r2SCAN+rVV10 predicts that IrKSe2 (R-3m) has a V/N of 22.5 A^3/atom.

r²SCAN predicts that NbLuSr2O6 (I4/m) has a V/N of 13.8 A^3/atom.

r²SCAN gives Ba2TiO4 (P21/c) a V/N of 17.8 A^3/atom. Experimentally, it has a volume of 17.61 Å³/atom (diffraction).

r2SCAN+rVV10 gives ReTlOCl5 (Cc) a V/N of 24.0 A^3/atom.

r²SCAN predicts that Co2Cu4K3S6 (C2/m) has a V/N of 19.4 A^3/atom.

HSEsol gives PbSi2O6 (P-31m) a V/N of 9.4 A^3/atom.

r2SCAN+rVV10 predicts that KNaPb2Se3 (P-1) has a V/N of 31.0 A^3/atom.

r²SCAN gives HfRbTe3 (P63/mmc) a V/N of 36.2 A^3/atom.

r²SCAN predicts that RbVCl3 (P63/mmc) has a V/N of 25.8 A^3/atom. Experimentally, it has a volume of 25.77 Å³/atom (diffraction).

r²SCAN gives Os7Si3B5 (P-62m) a V/N of 11.2 A^3/atom.

r²SCAN gives AlVTi4Te2 (I4/mcm) a V/N of 17.3 A^3/atom.

r²SCAN gives CdNi2Mn (Fm-3m) a V/N of 13.5 A^3/atom.

r²SCAN predicts that LiHB2O4 (P21) has a V/N of 7.2 A^3/atom.

r2SCAN+rVV10 predicts that Cs3SbS3 (Cmc21) has a V/N of 39.5 A^3/atom.

r2SCAN+U predicts that TiFeO3 (C2) has a V/N of 10.6 A^3/atom. As measured, TiFeO3 (R-3) has a volume of 10.53 Å³/atom (diffraction).

GGA-PBE predicts that AlNiZrLi (F-43m) has a V/N of 14.6 A^3/atom.

GGA-PBE predicts that PtV3 (Pm-3m) has a V/N of 14.0 A^3/atom. Experimentally, it has a volume of 15.04 Å³/atom (diffraction).

r2SCAN+rVV10 gives LaN (Pmmn) a V/N of 18.5 A^3/atom. Experimentally, LaN (Fm-3m) has a volume of 18.62 Å³/atom (diffraction).

GGA-PBE gives Mo2TaB6 (P6/mmm) a V/N of 9.0 A^3/atom.

r2SCAN+U predicts that Cr2RbF6 (P4122) has a V/N of 15.8 A^3/atom.

r2SCAN+rVV10 gives ScU3Sb5 (P63/mcm) a V/N of 25.9 A^3/atom. When it is measured, the volume is 25.30 Å³/atom (293 K, diffraction).

r2SCAN+rVV10 predicts that RuCoP (P4/nmm) has a V/N of 12.5 A^3/atom.

r²SCAN gives L12 PdCo3 a V/N of 12.0 A^3/atom.

GGA-PBEsol gives ThPt5Sn (R-3) a V/N of 18.2 A^3/atom.

r2SCAN+rVV10 predicts that SnAg2Na2S4 (Ibam) has a V/N of 23.0 A^3/atom.

r2SCAN+rVV10 gives CrP2O7 (P21) a V/N of 12.1 A^3/atom.

GGA-PBE predicts that AlBeB (F-43m) has a V/N of 10.2 A^3/atom.

r2SCAN+U predicts that V2NaF6 (P2/c) has a V/N of 13.0 A^3/atom.

r2SCAN+U gives Fe2O3 (Cmc21) a V/N of 15.9 A^3/atom. Measurements on Fe2O3 (R-3c) find a volume of 10.06 Å³/atom (diffraction).

r2SCAN+U gives FeZn2O3 (Cmc21) a V/N of 12.1 A^3/atom.

r²SCAN predicts that MoReB (Fmmm) has a V/N of 11.8 A^3/atom.

r²SCAN predicts that MnThB4 (Cmmm) has a V/N of 10.8 A^3/atom.